Computed values

crystal, space group, system, theory, remark, result, observed
TiWS2Se2, P3m1, -, PET-MAD-S 1.6 (machine-learned potential), doubtful: it includes the strain energy of another functional's geometry, formation energy -0.94 eV per atom, -
GaAlIn3As5, Cm, under uniaxial strain of +1% in the [010] direction, DFT-PBEsol, -, longest distance from Al to its first shell of neighbours 2.492 Å; mean transverse strain -0.269 %, -
Al5BN6, P3m1, under 5 GPa, r²SCAN+rVV10, -, electron effective mass 0.37 electron masses, -
MoHfO5, C2/m, under uniaxial strain of -2.4% in the [100] direction, DFT-PBE, -, "energy relative to the unstrained cell 4.435 meV/atom; uniaxial stress, positive in tension -3.877 GPa", -
Al2NP, P3m1, -, PET-OMAD-S+D3(BJ) (machine-learned potential), without LO-TO splitting, highest zone-center phonon 729 cm⁻¹, -
CuCs2AsI6, Fm-3m, -, DFT-PBE, -, density 4.947 g/cm³; mean distance to the nearest neighbour 3.127 Å; lattice constant a 11.61 Å; mean distance from the I site to its 2 nearest neighbours 2.903 Å, -
C15 yttrium dialuminide, -, -, DFT-r2SCAN, -, volume 20.2 Å³ per atom, -
hexagonal magnesium diboride, -, -, DFT-PBEsol, -, volume 9.5 Å³ per atom, volume = 9.68 Å³/atom (diffraction)
MgZnSe2, R-3m, at 0.5 GPa, DFT-PBE, -, change in volume -0.749 %, -
Ba2FeVO6, Pmm2, -1.5% biaxial strain in the (100) plane, DFT-PBE, -, magnetic moment 0.39 μB per atom, -
Zn2Mg5O7, C2/m, -, DFT-PBEsol, -, electron effective mass 0.28 electron masses, -
Ag2Au5, R-3m, (0001) in-plane biaxial strain of +0.75%, DFT-PBE, -, volume 18.0 Å³ per atom, -